DFT results

At the LDA level, La3N2S (space group C2/m) shows a volume per atom of 20.0 Å³/atom.

According to LDA, CsKRbIrH6 (space group F-43m) has a static dielectric constant of 8.9.

According to r2SCAN, Y2PdSn (space group Amm2) (on the lattice of Y2PdGe) has a near-Fermi-level density of states (DOS, window half-width ≈ 0.2 eV) of 0.483 states/eV per atom, a ⟨v_F⟩ of 3.637 10⁵ m/s, a Drude ħω_p (rms average over x, y and z) of 2.855 eV and a direction-averaged ρλ of 25.95 10⁻¹⁶ Ω m².

According to HSE06, Sr2WO5 (space group C2/c) (+2.4% biaxial strain in the (001) plane) has a frequency of the highest optical mode at Γ in the computed cell of 949.7 cm⁻¹, an E(ε) − E(0) of 6.636 meV atom⁻¹ and an average in-plane stress (tensile positive) of 3.248 GPa.

Experiment gives CuBr (F-43m) at ambient pressure a C11 of 43.5 GPa, a C12 of 34.9 GPa and a C44 of 14.7 GPa. According to PBEsol, gamma-copper(I) bromide (space group F-43m) (at 1 GPa) has a VRH shear modulus G of 12.13 GPa, an isotropic Young's modulus in the Voigt–Reuss–Hill (VRH) scheme of 34.09 GPa, an elastic stiffness c11 of 68.90 GPa, an elastic stiffness c12 of 55.76 GPa and an elastic stiffness c44 of 18.26 GPa.

As measured, BiInO3 (Pnma) has a static permittivity of 45 (film, impedance analyser). According to PBEsol, BiInO3 (space group R-3) has a static dielectric constant of 27.1.

At the OFR2 level, ZrV4W (space group F-43m) (at 3 GPa) shows a volume per atom of 14.8 Å³/atom.

According to r2SCAN, Na2CaZnF6 (space group Fm-3m) has a D_calc of 3.028 g/cm3, a mean nearest-neighbour (NN) spacing of 2.207 Å, a lattice constant a of 8.350 Å and an average distance from the Na site to its 12 nearest neighbors of 2.954 Å.

According to MACE-MPA-0 (machine-learned potential), FeB-type TiSi (space group Pnma) (-0.5% biaxial strain in the (001) plane) has an E(ε) − E(0) of 0.707 meV atom⁻¹ and an average in-plane stress (tensile positive) of -1.550 GPa.

According to MACE-MPA-0 (machine-learned potential), Mg3ZnS2Te2 (space group C2) has a VRH shear modulus G of 17.19 GPa, an isotropic Young's modulus in the Voigt–Reuss–Hill (VRH) scheme of 45.72 GPa, a frequency of the highest optical mode at Γ in the computed cell of 301.6 cm⁻¹, an energy of mixing ΔE_mix (reference states: Mg2STe and Zn2STe, both in space group I-42d) of 6.842 meV atom⁻¹, a VRH Poisson's ratio of 0.330 and a polycrystalline P-wave velocity of 4.427 km s⁻¹.

At the HSE06 level, Sr2ZnO3 (space group Pnma) shows a calculated minimum vertical band gap of 4.291 eV.

At the HSE06 level, YCuPb5 (space group P4/mmm) shows a volume per atom of 27.6 Å³/atom.

At the r2SCAN level, ZnAl2Se4 (space group I-42m) (+2% biaxial strain in the (110) plane) shows an E(ε) − E(0) of 6.301 meV atom⁻¹ and an average in-plane stress (tensile positive) of 2.036 GPa.

According to PBEsol, LaAgPt2In2 (space group Cccm) has a volume per atom of 20.8 Å³/atom.

According to MACE-MPA-0 (machine-learned potential), Ba3La (space group I4/mmm) (remark: without LO-TO splitting) has a top zone-centre optical mode of 75 cm⁻¹.

According to vdW-DF, ordered BCl0.5Br2.5 (space group Pm) has a VRH shear modulus G of 3.33 GPa, an isotropic Young's modulus in the Voigt–Reuss–Hill (VRH) scheme of 8.56 GPa and a VRH Poisson's ratio of 0.284.